Simulation summary

Q: What does r2SCAN give for AgPtAu6 [I4/mmm] (lattice fixed to that of MgPtAu6)?
A: The electronic DOS in a window of about ±0.2 eV centered on the Fermi energy is 0.333 states/eV per atom, the G_VRH is 23.19 GPa, the Hill-averaged Young's modulus is 66.48 GPa, the c11 is 186.4 GPa, the c12 is 164.7 GPa and the c13 is 153.0 GPa.

In experiments on SrPbO3 (Pnma), the band gap is 1.76 eV (optical).
Q: What does HISS give for strontium metaplumbate (SrPbO3) [R-3c]?
A: The calculated E_g (direct) is 1.766 eV.

Q: What does PBEsol give for orthorhombic barium silicide [Pnma] (-1.5% biaxial strain parallel to (010))?
A: The effective mass of electrons is 0.32 m_e.

Task: estimate the rMS-RPBEl result for BaMnNiP2 [I-4m2] (+1.5% shear deformation between [001] and [100]).
Answer: electronic DOS in a window of about ±0.2 eV centered on the Fermi energy 0.398 states/eV per atom

Task: estimate the r2SCAN result for CsRbNa2Cd2O4 [C2] (+2.4% biaxial strain parallel to (001)).
Answer: cell volume per atom 19.1 Å³ per atom

Q: What does SCAN give for Ga2Si2S7 [C2/m]?
A: The cell volume per atom is 21.6 Å³ per atom.

Q: What does PBEsol give for Sc2SbPO6 [R3m] (remark: without LO-TO splitting)?
A: The highest optical phonon frequency at Γ is 801 cm^-1.

Task: estimate the r2SCAN result for Ni2PtCu4Al3 [P3m1] (at 4 GPa).
Answer: electronic DOS in a window of about ±0.2 eV centered on the Fermi energy 0.370 states/eV per atom

Task: estimate the PBEsol result for LiNi5 [P-62m].
Answer: heat of formation 0.04 eV atom⁻¹

Task: estimate the PBEsol result for ScRhInAl4 [P4/mmm].
Answer: lowest zone-centre optic mode frequency (negative when imaginary) 115.2 cm^-1

Task: estimate the LDA result for Li2CuSbS4 [Pc] (+1% biaxial strain parallel to (001)).
Answer: calculated E_g (direct) 0.872 eV

Q: What does MACE-MPA-0 (machine-learned potential) give for ferric telluride (Fe2Te3) [R-3]?
A: The heat of formation is -0.06 eV atom⁻¹.

Q: What does PBEsol give for Ta3NbRu4 [I4/mmm] (+0.8% [110] uniaxial strain)?
A: The cell volume per atom is 15.6 Å³ per atom.

Task: estimate the PET-OMAD-S (machine-learned potential) result for PbZn4S3Se2 [I4mm].
Answer: cell volume per atom 20.1 Å³ per atom

Q: What does BLYP give for TiFe3Cd2 [P4/mmm] (remark: doubtful: it includes the strain energy of another functional's geometry)?
A: The heat of formation is 0.23 eV atom⁻¹.

Task: estimate the vdW-DF-cx result for RhPt3 [Pm-3m].
Answer: electronic DOS in a window of about ±0.2 eV centered on the Fermi energy 1.791 states/eV per atom and avg. Fermi velocity v_F 3.505 10⁵ m/s

Task: estimate the PBEsol result for Sn8GeSi7 [P-4].
Answer: heat of formation 0.12 eV atom⁻¹

Q: What does optB86b-vdW give for Mn2GeAl [P4/mmm]?
A: The cell volume per atom is 12.4 Å³ per atom.

Q: What does PBEsol give for Sb3Al5N7P [P3m1]?
A: The cell volume per atom is 13.8 Å³ per atom.

Task: estimate the SOGGA result for Y3IrAl3SnGe [P-6].
Answer: electronic DOS in a window of about ±0.2 eV centered on the Fermi energy 0.265 states/eV per atom

Q: What does EAM (force field) give for Au3Cu7 [C2/m] (+2.4% [100] uniaxial strain)?
A: The cell volume per atom is 13.3 Å³ per atom.

Q: What does HSE03 give for Co2Pt2Ni3 [C2/m] (+2.4% uniaxial strain along [010])?
A: The cell volume per atom is 12.9 Å³ per atom.

Task: estimate the TM result for Cu3BiS4 [P-43m] (remark: doubtful: it includes the strain energy of another functional's geometry).
Answer: heat of formation -0.16 eV atom⁻¹

In the lab, RbI (rocksalt, Fm-3m) shows a band gap of 6.1 eV.
Task: estimate the HISS result for RbI [R3m].
Answer: calculated E_g (direct) 5.041 eV and harmonic mean of the directional hole effective masses 1.362 m_e

Task: estimate the rev-vdW-DF2 result for ferrous disulfide (FeS2) [Pnnm] (lattice fixed to that of FeSe2).
Answer: calculated E_g (direct) 0.655 eV

Task: estimate the PBEsol result for Fe12Mn3Ni [Pm-3m].
Answer: electronic DOS in a window of about ±0.4 eV centered on the Fermi energy 1.229 states/eV per atom, spin polarization near the Fermi level 23.19 %, G_VRH 96.09 GPa, Hill-averaged Young's modulus 252.0 GPa, c11 285.5 GPa and c12 190.5 GPa

Q: What does r2SCAN+rVV10 give for WReTe4 [Cmm2]?
A: The cell volume per atom is 26.9 Å³ per atom.

Measurements on unstrained ErAl2 (C15, Fd-3m) find an ordered moment of 8.3 μB (for Er, neutron diffraction).
Task: estimate the PBEsol result for erbium dialuminide (ErAl2) [Fd-3m] (+0.8% biaxial strain parallel to (001)).
Answer: highest spin moment of any atom 2.480 μB and average in-plane stress (tensile positive) 0.927 GPa

Task: estimate the LDA result for MoPt2Cd [P4/mmm].
Answer: electronic DOS in a window of about ±0.4 eV centered on the Fermi energy 0.539 states/eV per atom

Task: estimate the LDA result for Sr2MgSe3 [P-3m1] (on the lattice of Sr2MgS3).
Answer: effective mass of electrons 0.33 m_e

Q: What does HSEsol give for SiTe2 [I4/mcm]?
A: The effective mass of electrons is 0.40 m_e.

Task: estimate the rVV10 result for C10H4O2Se4 [P-1] (remark: doubtful: the cell isn't fully relaxed).
Answer: calculated energy gap 0.43 eV